When unstrained GaAs (zincblende, F-43m) is measured, the electron mass is 0.07 m_e.
Q: What does LDA give for zinc-blende GaAs ((001) biaxial strain, ε = -1%)?
A: The electron effective mass m* is 0.03 m0.

Task: estimate the SevenNet-0 (machine-learned potential) result for rhombohedral Cu$_2$TaNbO$_6$ in R32.
Answer: V/N 11.4 Å^3/atom

In experiments on ErVO3 (Pnma), the ordered moment is 8.2 μB (single crystal, for Er, 1.6 K, single-crystal neutron diffraction).
Q: What does GGA-PBEsol give for cubic ErVO$_3$ in Pm$\bar{3}$m (remark: doubtful)?
A: The highest spin moment of any atom is 2.380 μB.

Q: What does MS2 give for rock-salt GaN in Fm$\bar{3}$m?
A: The total energy per atom referenced to the wurtzite (B4) structure is 457.4 meV atom⁻¹.

Q: What does GGA-PBE give for GaAlN2 in Cm (-1.2% biaxial strain in the (001) plane)?
A: The electron effective mass m* is 0.24 m0.

Task: estimate the GGA-PBEsol result for orthorhombic GeSiCSn in Pmn2$_1$.
Answer: V/N 16.8 Å^3/atom

Task: estimate the GGA-PBEsol result for rock-salt HfN in Fm$\bar{3}$m.
Answer: density of states within about 0.2 eV of the Fermi energy 0.303 states/eV per atom and Fermi-surface average of v$_F$ 10.95 10⁵ m/s

Task: estimate the SevenNet-l3i5 (machine-learned potential) result for Cr2WMoN4 in P3m1.
Answer: B$_0$ 327 GPa

Q: What does WC give for orthorhombic PdCo$_5$GeSi$_5$ in Pmm2?
A: The density of states within about 0.4 eV of the Fermi energy is 0.611 states/eV per atom, the degree of spin polarisation around E$_F$ is -17.40 % and the highest spin moment of any atom is 0.507 μB.

Q: What does HSE06@PBE give for orthorhombic GaAlPSb in Pmm2?
A: The theoretical band gap is 0.88 eV.

Task: estimate the GGA-PBEsol result for rhombohedral perovskite LaAlO$_3$ (under 12 GPa pressure) (remark: without LO-TO splitting).
Answer: highest phonon wavenumber at q = 0 (without LO–TO splitting) 823 cm^-1

Q: What does LDA give for tetragonal Pb$_2$SSe in P4/nmm?
A: The lowest optical phonon frequency at Γ (imaginary shown as negative) is 28.08 cm^-1.

As measured, WTe2 (1T') has a band gap of 0.06 eV (monolayer, film, epitaxial, approximate, spin-orbit gap, STS and ARPES).
Q: What does GW (G₀W₀@PBE) give for 2H-WTe$_2$?
A: The theoretical band gap is 1.19 eV.

Task: estimate the PET-MAD-S 1.6 (machine-learned potential) result for MgZn2PAs in P3m1.
Answer: shear modulus (VRH average) 31.85 GPa, modulus of elasticity (Hill average) 83.27 GPa, C11 136.5 GPa, C12 54.64 GPa, C13 35.45 GPa and C33 126.4 GPa

Task: estimate the PET-MAD-S 1.6 (machine-learned potential) result for tetragonal IrPd$_2$NiGe$_2$ in P$\bar{4}$m2 (-1.6% uniaxial deformation along [001]).
Answer: V/N 14.4 Å^3/atom

Task: estimate the LDA result for tetragonal CdZn$_3$S$_2$Te$_2$ in P$\bar{4}$m2 (remark: doubtful).
Answer: hole effective mass m$_h$* harmonically averaged over directions 0.169 m0

Q: What does GGA-PBEsol give for tetragonal Cd$_5$SeTe$_4$ in I$\bar{4}$?
A: The V/N is 32.6 Å^3/atom.

Q: What does HSE06 give for tetragonal Pb$_2$TiZrO$_6$ in I4mm?
A: The theoretical band gap is 3.67 eV.

Task: estimate the r2SCAN+rVV10 result for tetragonal Be$_3$CaO$_4$ in I$\bar{4}$2m.
Answer: E$_f$ -2.78 eV/atom

Q: What does GGA-PBEsol give for orthorhombic Ga$_3$As$_2$Sb in Imm2 ((100) biaxial strain, ε = -2%)?
A: The lowest optical phonon frequency at Γ (imaginary shown as negative) is 56.75 cm^-1.

Q: What does GGA-PBEsol give for a sheet of VSnS$_4$ (+1% in-plane biaxial strain)?
A: The avg. NN distance r$_{NN}$ is 2.401 Å, the out-of-plane distance between the outermost atoms is 2.831 Å, the minimum first-shell coordination distance d$_{min}$ of V is 2.358 Å and the largest V–ligand distance in the first coordination shell is 2.387 Å.

Q: What does GGA-PBEsol give for tetragonal Sr$_2$RuPbO$_6$ in P4/mmm (remark: doubtful)?
A: The magnetic moment is 0.27 μB/atom.

Task: estimate the GGA-PBE result for rhombohedral CdSnSe$_2$ in R$\bar{3}$m.
Answer: V/N 25.8 Å^3/atom

Task: estimate the optB88-vdW result for trigonal SnTiS$_2$Se$_2$ in P3m1.
Answer: density of states within about 0.2 eV of the Fermi energy 0.476 states/eV per atom

Q: What does SevenNet-0+D3(BJ) (machine-learned potential) give for orthorhombic HgCd$_2$S$_2$Se in Imm2?
A: The E$_f$ is -0.49 eV/atom.

Q: What does PET-MAD-S 1.6 (machine-learned potential) give for monoclinic SnSi$_2$O$_6$ in C2 (remark: without LO-TO splitting)?
A: The highest phonon wavenumber at q = 0 (without LO–TO splitting) is 1065 cm^-1.

Q: What does GGA-PBE give for triclinic Na$_4$TeO$_5$ in P$\bar{1}$ (biaxially strained by -3.6% in the (100) plane, cell otherwise fixed)?
A: The electron effective mass m* is 0.45 m0.

When unstrained Cu2O (cuprite, Pn-3m) is measured, the band gap is 2.06 eV.
Task: estimate the HSE03 result for cuprite Cu$_2$O (biaxially strained by +2.4% in the (001) plane, cell otherwise fixed).
Answer: theoretical band gap 1.66 eV

Q: What does PET-OMat-S (machine-learned potential) give for trigonal Ta$_3$Nb$_5$N$_8$ in P3m1 ((0001) biaxial strain, ε = -1.5%)?
A: The E$_{strain}$ is 11.71 meV atom⁻¹ and the half-trace of the in-plane stress tensor (compression negative) is -11.59 GPa.

Task: estimate the PBE+D3(BJ) result for β-LiAlH$_4$ (+2% uniaxial deformation along [001]).
Answer: hole effective mass m$_h$* harmonically averaged over directions 4.394 m0

Q: What does PET-OMat-S (machine-learned potential) give for L12 NbIr$_3$ (under 7.5 GPa pressure)?
A: The shear modulus (VRH average) is 208.1 GPa, the modulus of elasticity (Hill average) is 518.6 GPa, the C11 is 537.3 GPa, the C12 is 241.7 GPa, the C44 is 261.7 GPa and the Hill-averaged Poisson ratio is 0.246.

Q: What does HSE06@PBE give for trigonal BaZnSe$_2$ in P3m1 (under 1.5 GPa pressure)?
A: The theoretical minimum direct band gap is 1.867 eV.